| Crystal | Space group | Case | Method | Remark | Result | experiment |
|---|---|---|---|---|---|---|
| NiCo<sub>2</sub>Si<sub>6</sub> | Immm | - | optB88-vdW | - | calculated electronic band gap 0.00 eV | - |
| Hg<sub>2</sub>SnCdSe<sub>4</sub> | Pmmm | -4.5% biaxial strain in the (001) plane, other dimensions held | vdW-DF-cx | doubtful: the k-mesh, or the interpolation on it, may be too coarse | mean density of states in a window of roughly ±0.2 eV centred on E<sub>F</sub> 0.179 states/eV per atom | - |
| MgTe | F-43m | - | r2SCAN | - | cell volume per atom 33.7 Å³ per atom | MgTe (P63mc): volume = 32.42 Å³/atom (diffraction) |
| V<sub>2</sub>O<sub>3</sub> | Pnma | on the lattice of Ti2O3 | PBE | - | mean density of states in a window of roughly ±0.4 eV centred on E<sub>F</sub> 0.718 states/eV per atom; spin polarisation near the Fermi level 66.39 %; largest local spin magnetic moment μ<sub>spin</sub> 1.699 Bohr magnetons | unstrained V2O3 (C2/c): ordered moment = 1.2 μB (for V, neutron diffraction) |
| HgMgSe2 | P63mc | - | r2SCAN | - | enthalpy of formation -0.84 eV/atom | - |
| Li6O2ClBr | P4/mmm | +3.6% uniaxial strain along [001] | PBE | - | mean transverse normal strain -0.912 % | - |
| Pb2ScTaO6 | Pmm2 | - | HSE06 | - | calculated lowest direct band-gap energy E<sub>dir</sub> 3.822 eV | - |
| WRb<sub>2</sub>Cl<sub>6</sub> | Fm-3m | - | PBE | - | mean density of states in a window of roughly ±0.2 eV centred on E<sub>F</sub> 1.338 states/eV per atom | - |
| high quartz (SiO<sub>2</sub>) | - | - | r2SCAN | doubtful: it includes the strain energy of another functional's geometry | enthalpy of formation -3.05 eV/atom | SiO2 (phase not stated): formation enthalpy = -910.7 kJ/mol (298 K) |
| Sn<sub>2</sub>Cu<sub>2</sub>Ag<sub>3</sub>Pd | Pm | - | PBEsol | - | shortest Pd–neighbor distance in the first coordination shell 2.702 Å; longest Pd bond length in the first coordination shell 3.027 Å | - |
| InAu<sub>4</sub>As | F-43m | - | rSCAN | doubtful: it includes the strain energy of another functional's geometry | enthalpy of formation 0.14 eV/atom | - |
| Mn<sub>2</sub>SbCl | P3m1 | - | MACE-MPA-0 (machine-learned potential) | doubtful: it relaxed to a cell whose proportions differ from the given one's by over 8% | enthalpy of formation -0.02 eV/atom | - |
| TaPI | P3m1 | - | PBE+D3(BJ) | - | cell volume per atom 22.2 Å³ per atom | - |
| monoclinic Ag<sub>2</sub>Te | - | - | PBEsol | - | cell volume per atom 21.8 Å³ per atom | volume = 22.58 Å³/atom (295 K, diffraction) |
| F7 K1 Ni2 Rb2 | I4/mmm, tetragonal | - | PBE+U | - | largest local spin magnetic moment μ<sub>spin</sub> 1.830 Bohr magnetons | - |
| SnPbSe<sub>2</sub> | R-3m | - | r2SCAN | - | cell volume per atom 28.4 Å³ per atom | - |
| zeta-Zn<sub>13</sub>Co | - | - | PBEsol | - | mean density of states in a window of roughly ±0.4 eV centred on E<sub>F</sub> 0.238 states/eV per atom | - |
| PbBr<sub>4</sub> | P-43m | - | LDA | - | cell volume per atom 31.4 Å³ per atom | - |
| NiW | P4/mmm | - | PET-OMat-S (machine-learned potential) | - | enthalpy of formation 0.07 eV/atom | - |
| CdPdMn<sub>2</sub>Sb<sub>2</sub> | Pm | - | PBEsol | doubtful: the cells may differ in a second way, such as a distortion that only some of them made, so their differences needn't come from the stated change | mean distance d<sub>avg</sub> of the 8 nearest atoms from the Pd site 2.735 Å | - |
| Li2O | Pn-3m | - | LDA | - | cell volume per atom 11.3 Å³ per atom | Li2O (Fm-3m): volume = 8.22 Å³/atom (diffraction) |
| ordered W<sub>0.125</sub>Mo<sub>0.875</sub>N | P2/m | - | PBE | - | mean density of states in a window of roughly ±0.4 eV centred on E<sub>F</sub> 0.480 states/eV per atom | - |
| α-WO<sub>3</sub> | P4/ncc | +3% uniaxial strain along [110], other dimensions held | PBEsol | doubtful | harmonic average of the effective mass of holes over crystal directions 1.726 mₑ | - |
| MnCo3PbSi3 | R3 | - | MACE-MPA-0 (machine-learned potential) | - | cell volume per atom 13.0 Å³ per atom | - |
| Ge5Si3C2 | Cm | - | r2SCAN | - | mean density of states in a window of roughly ±0.2 eV centred on E<sub>F</sub> 0.059 states/eV per atom | - |
| CdZnO2 | P3m1 | - | revPBE | - | calculated lowest direct band-gap energy E<sub>dir</sub> 0.197 eV | - |
| W<sub>2</sub>TaCN<sub>2</sub> | P3m1 | - | PBEsol | - | mean density of states in a window of roughly ±0.2 eV centred on E<sub>F</sub> 0.310 states/eV per atom; direction-averaged Drude plasma frequency 4.385 eV; basal-plane Drude plasma energy ħω_p 4.653 eV; ħω_p,c 3.790 eV; ⟨ρλ⟩ (orientational average) 12.95 10⁻¹⁶ Ω m²; basal-plane ρλ 11.79 10⁻¹⁶ Ω m² | - |
| wurtzite GaSb | - | - | LDA | without LO-TO splitting | ω<sub>max</sub>(Γ) 231 cm⁻¹ | GaSb (F-43m): highest zone-centre phonon = 226 cm⁻¹ (by Raman scattering, on a bulk sample) |
| ordered MoS<sub>0.25</sub>Se<sub>1.75</sub> | P3m1 | +1.6% biaxial strain in the (0001) plane | SevenNet-l3i5+D3(BJ) (machine-learned potential) | - | cell volume per atom 20.2 Å³ per atom | - |
| Bi<sub>2</sub>VSr | I4/mmm | -1.5% biaxial strain in the (001) plane | PBEsol | - | (001) out-of-plane strain 1.686 % | - |
| Pb<sub>3</sub>Ge<sub>5</sub> | P3m1 | - | PBEsol | - | mass density 7.324 g/cm³; mean nearest-neighbour (NN) spacing 2.602 Å; unit cell dimension a 3.883 Å; unit cell dimension c 17.10 Å; mean distance d<sub>avg</sub> of the 4 nearest atoms from the Pb site 3.186 Å | - |
| ReMo<sub>2</sub>ZrS<sub>8</sub> | P3m1 | -1.2% biaxial strain in the (0001) plane | GFN1-xTB (tight binding) | doubtful: it relaxed to a cell whose proportions differ from the given one's by over 8% | mean density of states in a window of roughly ±0.4 eV centred on E<sub>F</sub> 0.259 states/eV per atom; strain energy 3.235 meV atom⁻¹; average in-plane stress (tensile positive) -2.337 GPa | - |